How well do first-principles methods describe vacancy-ordered double perovskite Rb2ZrCl6 (Fm-3m)?

Volume: calculated: r²SCAN+rVV10 28.22 Å³/atom; DFT (r2SCAN) 29.51 Å³/atom; MACE-MPA-0 (machine-learned potential) 32.28 Å³/atom; BLYP 33.39 Å³/atom; hybrid DFT (HSE06) 30.96 Å³/atom; PET-MAD-S 1.6 (machine-learned potential) 29.67 Å³/atom; PET-OMAD-S (machine-learned potential) 28.72 Å³/atom; MS1 31.16 Å³/atom; PET-OMAD-S+D3(BJ) (machine-learned potential) 26.48 Å³/atom; SevenNet-l3i5+D3(BJ) (machine-learned potential) 29.23 Å³/atom; DFT (LDA) 25.73 Å³/atom; DFT-PBE 31.84 Å³/atom; DFT-PBEsol 28.64 Å³/atom; SCAN 29.01 Å³/atom | measured: 29.29 Å³/atom (diffraction)
Lattice constant a: calculated: hybrid DFT (HSE06) 10.37 Å; DFT (r2SCAN) 10.19 Å; DFT-PBE 10.47 Å | measured: 10.18 Å (K2PtCl6 type); 10.2 Å (K2PtCl6 type (J1_1))
Density: calculated: DFT (r2SCAN) 2.96 g/cm³; hybrid DFT (HSE06) 2.83 g/cm³; DFT-PBE 2.751 g/cm³; r²SCAN+rVV10 3.1 g/cm³ | measured: 2.94 g/cm³ (298 K)